## orthorhombic Sc₃HfN₄ (Cmmm, orthorhombic)
r²SCAN results
compression modulus: 230 GPa

## tetragonal Al₂MoO₆ (P4₂/mnm, tetragonal)
r²SCAN results
compression modulus: 234 GPa

## Li2NiMn(PO4)2 (Pmc21)
HSE06, on the structure from r2SCAN+U results
ion-clamped dielectric constant: 2.91

## K2TlGdI6 (C2)
r2SCAN+rVV10 results
remark: without LO-TO splitting
ω_max(Γ): 130 cm^-1

## orthorhombic Ir₂HfSi (Pnma, orthorhombic)
phonons alone in r2SCAN, at 300 K results
mean free path of conduction electrons at 300 K with the r2SCAN meta-GGA: 2.6 nm

## Mn4Al11 (P-1)
r²SCAN results
max. atomic moment: 2.62 μ_B
net magnetization: 0.12 T
absolute spin polarisation at the Fermi level: 10 %

## monoclinic diindium pentatelluride (C2/m, monoclinic)
r2SCAN+rVV10 results
average volume per atom: 35 Å^3/atom
observed: In2Te5 (C2/c): volume = 35.19 Å³/atom (diffraction)

## rock-salt yttrium monosulfide
r²SCAN results
difference in reflectivity between polarization directions at a wavelength of 633 nm: 0 points
a* − b*: -34